First-principles data

ordered W₀.₂₅Mo₀.₇₅ [Immm, No. 71], (0 1 0) face, 4.4 Å film by LDA → density of states within about 0.2 eV of the Fermi level 1.085 states/eV per atom
ordered Sc₀.₅Al₀.₅N [P3m1, No. 156], (112̄0) face, 10.0 Å film by PBEsol → calculated smallest direct gap 2.284 eV
HfSSe [Cm, No. 8], two-dimensional (2D) nanosheet, 2 layers by LDA → electron affinity 5.38 eV
stishovite (silica) [P4₂/mnm, No. 136], (0 0 1) face, 6.7 Å film by r2SCAN → calculated smallest direct gap 3.232 eV [measured: bulk SiO2 (P42/mnm): optical gap = 8.75 eV (single crystal, 290 K, optical absorption threshold)]
fcc silver by LDA → lattice constant a 4.003 Å [measured: a = 4.078 Å (fcc, 293 K)]
ordered Cd₀.₅Hg₀.₅S [Cm, No. 8] by LDA (remark: doubtful: it includes the strain energy of another functional's geometry) → energy of mixing from CdS and HgS in the P63mc structure 2.848 meV/atom
CdZnGeO₄ [Pmma, No. 51] by MACE-MPA-0 (machine-learned potential) → elastic Debye temperature 427.8 K
WSiO₄ [I4₁md, No. 109], (1 1 0) face, 8.7 Å film by r2SCAN → surface energy 0.59 J/m²
CdZnS2 [P-4m2], Au substituting for Cd, 1 in 8 by r2SCAN (remark: doubtful) → mean distance from the doped site to its 4 nearest neighbours 2.476 Å
PbCl2-type barium chloride, (0 0 1) face, 14.0 Å film by HSE06@PBE → calculated smallest direct gap 6.451 eV
intermetallic RuRhCo₂ [P4/mmm, No. 123], (1 1 0) face, 3.7 Å film by PBE → net magnetic moment 1.04 μB per atom
ordered NbW₀.₅Mo₀.₅Se₄ [Pmm2, No. 25], Br-on-Se substitution (site 2 of 4), 1 in 16 by PET-OMAD-S (machine-learned potential) (remark: doubtful: it includes the strain energy of another functional's geometry) → substitution energy -0.46 eV
δ-GaSe [P63mc], sheet, 4 layers by HSE06@PBE → electron affinity 3.80 eV [measured: GaSe (phase not stated): electron affinity = 3.35 eV]
intermetallic Cr₃Fe₄ [C2/m, No. 12], (1 0 0) face, 12.4 Å film by MEAM (force field) → surface energy 2.41 J/m²
In4N3P [P-43m], S substituting for P, 1 in 4 by PBEsol (remark: doubtful) → substitution energy -1.38 eV
monoclinic ZrO2 [P21/c] by PBE → lattice constant a 5.192 Å, lattice constant b 5.245 Å, lattice constant c 5.380 Å, β of the conventional cell 99.66 ° [measured: a = 5.147, b = 5.205, c = 5.319 Å (powder XRD, on the paper's own axes)]
Li3SbO4 [I4/mmm], (100) surface, 10.4 Å film by r2SCAN → electron affinity 3.60 eV
ordered CdS₀.₅Se₀.₅ [R3m, No. 160], (112̄0) face, 8.4 Å film by PBEsol → electron affinity 4.34 eV
spinel CdCr2Se4 [Fd-3m] by HSE06 → calculated widest gap near the Fermi level 1.262 eV, calculated gap between filled and empty levels 1.262 eV, largest spin moment on one atom 3.172 μB [measured: optical gap = 1.35 eV (spinel, 190 K, optical absorption edge)]
KNaTe [Pnma], (001) surface, 4.7 Å film by PBE → electron affinity 1.33 eV
Ce3HfO8 [Pm-3m] by r2SCAN (remark: doubtful: it includes the strain energy of another functional's geometry) → energy of mixing from CeO2 and HfO2 in the Fm-3m structure 47.42 meV/atom
2H-tungsten disulfide [P6₃/mmc, No. 194], two-dimensional (2D) nanosheet, 4 layers by LDA → electron affinity 4.29 eV [measured: WS2 (R3m): electron affinity = 3.62 eV (film, 1 layer, inverse photoemission with UPS)]
YNi2B2C [I4/mmm] by PBE → density of states within about 0.4 eV of the Fermi level 0.396 states/eV per atom
CdI2-type magnesium chloride, two-dimensional (2D) nanosheet, 3 layers by HSE06@PBE → calculated band gap 7.10 eV [measured: bulk MgCl2 (R-3m): band gap = 9.2 eV]